Compound	Symmetry	Case	Functional	Remark	Result	measured
CoPtCu	P4/nmm, tetragonal	-	r2SCAN-L	-	density of states within about 0.2 eV of the Fermi level 0.761 states/eV per atom; spin polarisation near the Fermi level -54.07 %; largest spin moment on one atom 1.894 μB	-
Rh3Ni	P-6m2	-	HSE06	not the ground state; doubtful	density of states within about 0.2 eV of the Fermi level 1.194 states/eV per atom; mean Fermi velocity 4.253 10⁵ m/s	-
Nb2Pd3	Immm, orthorhombic	[010] axis strained uniaxially by +1.5%	HSE06	-	density of states within about 0.2 eV of the Fermi level 0.575 states/eV per atom; energy relative to the unstrained cell 1.683 meV/atom; uniaxial stress, positive in tension 2.367 GPa	-
ordered AuBr1.5Cl0.5	Pm, monoclinic	at 4 gigapascals	BEEF-vdW	doubtful	density of states within about 0.2 eV of the Fermi level 0.620 states/eV per atom	-
BaMn2Sb2	I4/mmm	-	HSE12s	not the ground state; doubtful: it relaxed to a cell whose proportions differ from the given one's by over 8%	density of states within about 0.2 eV of the Fermi level 0.085 states/eV per atom; spin polarisation near the Fermi level -22.75 %; largest spin moment on one atom 4.734 μB	ordered moment = 3.83 μB (tetragonal ThCr2Si2-type, single crystal, for Mn, 6 K, single-crystal neutron diffraction)
CuAl2-type AgIn2	-	-	TASK	-	density of states within about 0.2 eV of the Fermi level 0.355 states/eV per atom	-
TaW2MoCo2	Fmm2	-	HSE06	-	density of states within about 0.2 eV of the Fermi level 0.454 states/eV per atom	-
MnP-type VS	-	shear strain of +2.25% between the [001] and [100] directions	MS0	-	density of states within about 0.2 eV of the Fermi level 0.806 states/eV per atom; energy relative to the unstrained cell 2.571 meV/atom; shear stress 2.677 GPa	-
AuCu7	Fm-3m, cubic	-	AM05	-	density of states within about 0.2 eV of the Fermi level 0.304 states/eV per atom	-
Pd3Al	P63/mmc, hexagonal	in the Ag3Al lattice	LDA	-	density of states within about 0.2 eV of the Fermi level 0.913 states/eV per atom	-
NbNi3	Pm-3n, cubic	-	HSE06	-	density of states within about 0.2 eV of the Fermi level 0.494 states/eV per atom	-
CuAsS	P-3m1	on the lattice of CuAsSe	HISS+SOC	-	density of states within about 0.2 eV of the Fermi level 0.210 states/eV per atom	-
MgAuIn	F-43m, cubic	in the MgPtIn lattice	LDA	-	density of states within about 0.2 eV of the Fermi level 0.363 states/eV per atom; mean Fermi velocity 11.36 10⁵ m/s	-
Ti2CSi MAX phase	-	(0001) plane strained biaxially by +1.5%	optB86b-vdW	doubtful	density of states within about 0.2 eV of the Fermi level 0.402 states/eV per atom	-
Zr5Co	P4/mmm, tetragonal	shear strain of +4.5% between the [100] and [001] directions	optB88-vdW	-	density of states within about 0.2 eV of the Fermi level 1.140 states/eV per atom	-
MgSc2O	R-3m	-	vdW-DF3-opt1	-	density of states within about 0.2 eV of the Fermi level 0.614 states/eV per atom; mean Fermi velocity 2.586 10⁵ m/s	-